DFT results

Formula  Symmetry  System  Theory  Remark  Result  observed
ZnIrSc2  #225  -  r2SCAN meta-GGA  -  ρ(300 K) 17.3 μΩ cm  -
ZrNi2P2  I4/mmm  -1% biaxial strain in the (100) plane  r²SCAN+rVV10  -  atomic volume 12.6 Å^3/atom  -
SnAu2Ba2  #12  -  r2SCAN meta-GGA  -  calculated band-gap energy 0.00 eV  -
Pb2Cu2Zr  #139  lattice fixed to that of ZrCu2Ge2  OFR2  -  calculated band-gap energy 0.00 eV  -
Y4Se3STe2  C2  -  DFT-LDA  -  atomic volume 29.6 Å^3/atom  -
ordered Cd0.5Zn0.5Se0.25Te0.75  #8  -  PET-MAD-S 1.6 (machine-learned potential)  -  heat of formation -0.62 eV/atom  -
Ni2Pt3Co3  #69  -  HSE06 hybrid DFT  -  calculated band-gap energy 0.00 eV  -
ordered AlP0.25As0.5Sb0.25  #82  -  HSE06 hybrid DFT  -  mass per unit volume 3.590 g/cm³; avg. NN distance rNN 2.449 Å; a 5.751 Å; lattice parameter c 11.48 Å; average bond length from Al to its 4 closest atoms 2.491 Å  -
Al5P4Sb  I-4  -  DFT-LDA  doubtful  average electron effective mass 0.32 m0  -
Ti2CuPd5  I4/mmm  -2.4% biaxial strain in the (001) plane  r2SCAN meta-GGA  -  relative change in the (001) interplanar spacing 2.690 %  -
tin(IV) nitride  #62  -  Hartree-Fock+SOC  -  atomic volume 12.8 Å^3/atom  -
NiRu  #164  -  DFT-LDA  -  atomic volume 11.8 Å^3/atom  -
Co2NbV  P4/mmm  -  r2SCAN meta-GGA  -  calculated band-gap energy 0.00 eV  -
MgBa2B2S6  #12  -  r²SCAN+D3(BJ)  -  hole eff. mass (directional harmonic avg.) 0.751 m0  -
AgNiCa  #74  -  r2SCAN meta-GGA  -  atomic volume 18.3 Å^3/atom  -
SnHgCu2SeTe3  #8  -  DFT (PBEsol)  -  a 8.642 Å; unit-cell edge length b 8.631 Å; lattice parameter c 7.389 Å; mass per unit volume 6.714 g/cm³; avg. NN distance rNN 2.520 Å; lattice parameter β (conventional cell) 125.4 degrees  -
ordered In0.25Ga1.25Al0.5O3  #1  -  r2SCAN meta-GGA  doubtful: the cell isn't fully relaxed  heat of formation -2.30 eV/atom  -
coesite (silicon dioxide)  #15  +0.5% (010) biaxial strain  vdW-DF3-opt1  -  calculated minimum direct energy gap 5.785 eV  unstrained SiO2 (P42/mnm): optical gap 8.75 eV (single crystal, 290 K, optical absorption threshold)
GaZnCa  #194  -  HSE06 hybrid DFT  -  average DOS within approximately ±0.2 eV of the Fermi level 0.378 states/eV per atom; G_Hill 37.69 GPa; isotropic Young's modulus in the Voigt–Reuss–Hill (VRH) scheme 88.59 GPa; single-crystal elastic constant C11 131.8 GPa; single-crystal elastic constant C12 17.93 GPa; single-crystal elastic constant C13 26.90 GPa  -
ordered AlP0.6Sb0.4  #160  -3% (10-10) biaxial strain  PET-OMat-S (machine-learned potential)  without LO-TO splitting  maximum zone-center phonon frequency (no LO-TO splitting) 447 cm⁻¹  -
PtCuFe2  #123  -  RPA@PBEsol  doubtful: it includes the strain energy of another functional's geometry  energy relative to the composition-weighted average of Fe3Pt and Cu3Pt in their Pm-3m forms -14.84 meV atom⁻¹  -
ordered Cd0.2Hg0.8Te  #44  -  PET-OMat-S (machine-learned potential)  -  wavenumber of the lowest-lying optical phonon at the Brillouin zone centre (negative if imaginary) 24.06 cm⁻¹  -
ordered Mg2Sn0.5Ge0.5O4  #216  -  r2SCAN meta-GGA  without LO-TO splitting  maximum zone-center phonon frequency (no LO-TO splitting) 776 cm⁻¹  -
ordered Mg0.25Zn0.75S  #215  -  DFT (PBEsol)  doubtful: two programs disagree under PBEsol  wavenumber of the lowest-lying optical phonon at the Brillouin zone centre (negative if imaginary) 73.61 cm⁻¹  -
ordered InSb0.5P0.5  #115  -  DFT (PBEsol)  -  mean phonon thermal conductivity κph at a temperature of 300 K 12.17 W/mK; κL (⊥ c, 300 K) 13.00 W/mK; phonon thermal conductivity along the c-axis at room temperature 10.52 W/mK; average lattice thermal conductivity of the isotopically pure crystal at room temperature 12.22 W/mK  -
zinc-blende InSb  F-43m  -  HSE06 hybrid DFT  -  calculated band-gap energy 0.27 eV  band gap 0.17 eV (298 K)
VBa2O4  #139  -  MACE-MPA-0 (machine-learned potential)  -  atomic volume 15.8 Å^3/atom  -
GaAuMgSr  #160  -  HSE12  -  atomic volume 25.9 Å^3/atom  -
CoPdCu2N  P4/mmm  -  OFR2  -  total magnetic moment per atom 0.30 μ_B/atom  -
GaAl4N2P3  I-4m2  -3.6% biaxial strain in the (001) plane, other dimensions held  PET-OMat-S (machine-learned potential)  -  strain energy 35.10 meV atom⁻¹; mean in-plane normal stress in the tension-positive convention -10.52 GPa  -
Be4SO3  Amm2  -  DFT (PBEsol)  -  bulk elastic modulus 152 GPa  -
Cd2Zn4S5Se  R3m  -  PET-MAD-S 1.6 (machine-learned potential)  -  atomic volume 21.9 Å^3/atom  -